Benchmark for L10 MnNi (P4/mmm)

Lattice constant c
- calculated, PBEsol: 2.875 Å
- calculated, PBE: 2.98 Å
- calculated, r²SCAN: 3.458 Å
- measured: 3.55 Å (L1_0, small primitive tetragonal cell)

Volume
- calculated, MEAM (force field): 11.7 Å³/atom
- calculated, LDA: 11.31 Å³/atom
- calculated, rMS-RPBEl: 11.85 Å³/atom
- calculated, MS2: 12.12 Å³/atom
- calculated, CHGNet 0.3.0 (machine-learned potential): 12.39 Å³/atom
- calculated, HISS: 13 Å³/atom
- calculated, r2SCAN+rVV10: 12.31 Å³/atom
- calculated, PET-OMat-S (machine-learned potential): 12.35 Å³/atom
- calculated, HSE06: 12.86 Å³/atom
- calculated, MACE-MPA-0 (machine-learned potential): 12.63 Å³/atom
- calculated, r²SCAN: 11.99 Å³/atom
- calculated, SevenNet-l3i5 (machine-learned potential): 12.42 Å³/atom
- calculated, PBEsol: 11.82 Å³/atom
- calculated, PBE: 12.44 Å³/atom
- measured: 11.89 Å³/atom (diffraction)

Lattice constant a
- calculated, PBE: 2.89 Å
- calculated, r²SCAN: 2.631 Å
- calculated, PBEsol: 2.867 Å
- measured: 2.61 Å (diffraction)
- measured: 2.6 Å (L1_0, small primitive tetragonal cell)